Calculated properties

formula, symmetry, system, functional, result, measured
β-LiGaO2, -, -, DFT-HSE06, calculated E_g (direct) 5.12 eV; calculated band-gap energy (incl. SOC) 5.12 eV, "band gap 5.2 eV, band gap 5.6 eV (powder, optical band gap)"
Rh3Bi2S2, C2/m, (001) surface, "BEEF-vdW, on RPBE's structures", H adsorption energy (BEEF-vdW) 0.46 eV; OOH adsorption energy (BEEF-vdW) 3.64 eV; BEEF-vdW adsorption energy difference E_ads(H) − E_ads(OOH) -3.18 eV, -
Hf8C5, R-3m, (01-15) surface, DFT-r2SCAN, γ_surf 2.46 J/m2, -
Ac3N2, R-3m, -, r²SCAN+D4, net magnetic moment μ 0.00 Bohr magnetons per atom, -